Crystal; Symmetry; Case; Theory; Result; experiment
Zn₅Li₄; I4/mmm; -; PET-OMat-S (machine-learned potential); "elastic constant C11 83.92 GPa; elastic constant C12 -2.26 GPa; elastic constant C13 29.50 GPa; elastic constant C33 61.93 GPa; elastic constant C44 37.62 GPa"; -
rhombohedral barium bismuthate; -; -; HSE06; "lattice constant a 6.176 Å; lattice constant c 14.93 Å; density 7.964 g/cm³; mean distance to the nearest neighbour 2.250 Å"; "a = 6.173, c = 15.015 Å (diffraction); BaBiO3 (orthorhombic): density 7.88 g/cm³"
ZnHg₅S₂Te₄; P3m1; -; PBEsol; volume 30.3 Å³ per atom; -
ZrTaCN; R-3m; -; PBEsol; density of states within about 0.2 eV of the Fermi level 0.284 states/eV per atom; -
SrO2; Pa-3; -; HSE06; formation energy -1.90 eV per atom; SrO2 (tetragonal, I4/mmm): formation enthalpy -633.5 kJ/mol (298 K)
orthorhombic barium indate; -; -1% isotropic strain within the (001) plane; r²SCAN; "lattice constant a 16.54 Å; lattice constant b 6.085 Å; lattice constant c 6.040 Å; density 6.384 g/cm³; mean distance to the nearest neighbour 2.211 Å; shortest distance from O to its first shell of neighbours 2.035 Å"; Ba2In2O5 (Ima2): a = 16.754, b = 6.105, c = 5.973 Å (diffraction, on the paper's own axes)
AlY₄Sb₅; I4/m; -; MACE-MPA-0 (machine-learned potential); lowest optical phonon at the zone centre (negative if imaginary) -151.7 cm⁻¹; -
RuCo₂Si₂; R3m; keeping the Co₂NiSi₂ lattice; PBEsol; "mean distance to the nearest neighbour 2.257 Å; mean distance from the Ru site to its 14 nearest neighbours 2.589 Å"; -